First-principles data

When GaAl3N4 (alloy, P63mc) is measured, the band gap is 5.2 eV (film, doped, 295 K, photoluminescence). We ran GW (G0W0@PBEsol) on GaAl3N4 (#156) and found that its theoretical band gap is 4.6 eV.
We ran SCAN on PbSi3CGe3 (#160) (under 1.5 GPa pressure) and found that its density of states within about 0.2 eV of the Fermi energy is 0.144 states/eV per atom.
We ran DFT-LDA on YScTa2O8 (#5) and found that its volume is 11 Å³/atom.
In the lab, CrMnO4 (Cmcm) shows a volume of 12.84 Å³/atom (298 K, diffraction). We ran PET-OMat-S (machine-learned potential) on CrMnO4 (#65) and found that its volume is 10 Å³/atom.